First-principles data

DFT (PBEsol) run on rhombohedral Al3S2 [R32] finished: enthalpy of formation = -0.1 eV per atom
PET-OMAD-S (machine-learned potential) run on rutile SnO2 [P42/mnm], started as Pnnm (remark: without LO-TO splitting) finished: highest optical phonon frequency at Γ = 723 cm⁻¹ [observed: highest zone-centre phonon 779.2 cm⁻¹ (rutile, powder, Raman)]
DFT (r2SCAN) run on nickeline (NiAs) [P63/mmc], -2% biaxial strain in the (0001) plane finished: average DOS within approximately ±0.2 eV of the Fermi level = 0.472 states/eV per atom, strain energy per atom = 9.614 meV atom⁻¹, mean biaxial stress (tension positive) = -5.492 GPa
PET-OMat-S (machine-learned potential) run on ZnPt [P-6m2] finished: average volume per atom = 15 Å^3/atom [observed: ZnPt (P4/mmm): volume 14.40 Å³/atom (diffraction)]
vdW-DF-cx run on C49 HfSi2 finished: average DOS within approximately ±0.2 eV of the Fermi level = 0.245 states/eV per atom
SevenNet-0 (machine-learned potential) run on 2H-SiGe, -0.8% biaxial strain in the (0001) plane finished: strain energy per atom = 1.192 meV atom⁻¹, mean biaxial stress (tension positive) = -1.093 GPa
GW (G₀W₀@PBE) run on YSeH [P-6m2], +1.6% uniaxial strain along [11-20] finished: calculated E_g = 2.3 eV
revPBE+D3(BJ) run on rock-salt CdS [Fm-3m] finished: calculated E_g = 0.3 eV [observed: CdS (phase not stated): band gap 2.3 eV (Pt-loaded photocatalyst)]
DFT-LDA run on trigonal Al3PAs2 [P3m1], -1% biaxial strain in the (10-10) plane finished: average electron effective mass = 0.32 m0
DFT (PBEsol) run on NbWSi4 [P4/mmm] finished: intrinsic resistivity at 300 K = 16 μΩ·cm
DFT (PBEsol) run on Li3Sb [Fm-3m], +1.6% uniaxial strain along [110] finished: Hill-averaged shear modulus G_H = 26.87 GPa, modulus of elasticity (Hill average) = 63.15 GPa, strain energy per atom = 0.884 meV atom⁻¹, axial stress under uniaxial loading (tensile positive) = 1.019 GPa, VRH Poisson's ratio = 0.175
DFT (PBEsol) run on AlB2-type MgB2 [P6/mmm] finished: B_0 = 152 GPa [observed: bulk modulus 155 GPa (hexagonal MgB2 (AlB2 type), powder, 300 K, synchrotron x-ray diffraction in diamond anvil cell)]